Crystal & Space group & experiment & Functional & Volume [Å^3/atom] \\
\hline
LaNiRuGe2 (lanthanum nickel ruthenium germanide) & F222, No. 22 & - & PBEsol & 17.6 \\
CdPbAsSb & Cm, No. 8 & - & LDA & 31.6 \\
intermetallic CaMg2Zn9 & C2/m, No. 12 & - & r²SCAN & 16.5 \\
TiNi4P2 & P42/mnm & - & PBEsol & 11.4 \\
Ca4Pd4AsP3 & Fmm2, No. 42 & - & PBEsol & 19.7 \\
Ba2Y2Te3SeH2 & Fmmm, No. 69 & - & HSE06 & 29.9 \\
K3F2Br & Immm & - & PET-MAD-S 1.6 (machine-learned potential) & 25.3 \\
intermetallic Cu4AuSn & C2, No. 5 & - & HISS & 14.5 \\
Mg2InCuAl3Ge2 & Amm2, No. 38 & - & MS-PBEl & 18.2 \\
Ti3InN & C2/m & - & MACE-MPA-0 (machine-learned potential) & 15.1 \\
BaMoO4 (barium molybdenum oxide) & P21/m, No. 11 & BaMoO4 (I41/a): volume = 16.67 Å³/atom (298 K, diffraction) & PET-MAD-S 1.6 (machine-learned potential) & 17.2 \\
intermetallic MgV2Rh3 & P4/mmm, No. 123 & - & SevenNet-0 (machine-learned potential) & 14.4 \\
La2Sc2Ge2N & I4/mmm, No. 139 & - & r²SCAN & 22.2 \\
LuTlS2 (lutetium thallium sulfide) & R-3m, No. 166 & - & PBEsol & 24.0 \\
K2TeBr4I2 & C2/m & - & MACE-MPA-0 (machine-learned potential) & 41.4 \\
LiPF6 & Fm-3m, No. 225 & - & HSE06 & 12.2 \\